compound & space group & system & functional & remark & result & observed \\
\hline
WTi2Si2 & P4/mbm & - & HSE06 hybrid DFT & - & electronic DOS in a window of about ±0.2 eV centered on the Fermi energy 0.283 states/eV per atom & - \\
Zr3Sn2Se8(110) surface & C2/m & t_film = 13.3 Å & HISS & - & calculated Eg^dir 1.563 eV & - \\
tetragonal CuSrO2 & - & - & HSE06 hybrid DFT & - & electronic DOS in a window of about ±0.4 eV centered on the Fermi energy 0.140 states/eV per atom & - \\
InAgAu2Y3Mg2 & Amm2 & - & DFT (PBEsol) & without LO-TO splitting & maximum zone-center phonon frequency (no LO-TO splitting) 260 cm⁻¹ & - \\
CoFCl & - & 2D form & WC & - & maximum atom-resolved spin moment 2.491 μB & - \\
Cu11NiLa & P-1 & v_Cu⁰ (next to 9 Cu, 2 La and 1 Ni), cell size N_atoms = 26 & mBEEF & - & electronic DOS in a window of about ±0.4 eV centered on the Fermi energy 0.378 states/eV per atom & - \\
Al2CaSe4(100) surface & I422 & t_film = 3.7 Å & mTASK & - & calculated band gap Eg 5.1 eV & - \\
SnNbS2Se2 & P-3m1 & In_Sn, site fraction 1/4 & HSE06 hybrid DFT & doubtful: it includes the strain energy of another functional's geometry & energy of substitution 0.1 eV & - \\
AuRh2Y4 & R-3m & - & DFT (PBEsol) & - & bulk modulus B 90 GPa & - \\
MoVAs4(010) surface & Cm & t_film = 9.8 Å & optB86b-vdW & - & calculated band gap Eg 0.0 eV & - \\
tetragonal IrV & - & - & HSE12s & - & electronic DOS in a window of about ±0.4 eV centered on the Fermi energy 0.778 states/eV per atom & - \\
ScPo & P6_3/mmc & - & DFT (PBEsol) & - & mean atomic volume 27 Å3/atom & volume = 26.50 Å³/atom (diffraction) \\
Al2GaInP4 & Pmm2 & - & HSE06 hybrid DFT & - & calculated largest spacing between adjacent energy levels near the Fermi level 2.215 eV; calculated HOMO-LUMO gap 2.215 eV & - \\
Ti3Bi & I4/mcm & - & r2SCAN meta-GGA & - & mean atomic volume 19 Å3/atom & - \\
TaTiScO6(100) surface & P4_2nm & t_film = 9.4 Å & DFT (PBEsol) & - & E_vac − E_VBM 7.7 eV & - \\
In2GaAsSb2 & I-4m2 & (100) surface, 11.0 Å film & r2SCAN+D3(BJ) & doubtful: it includes the strain energy of another functional's geometry & surface formation energy 0.6 J/m2 & - \\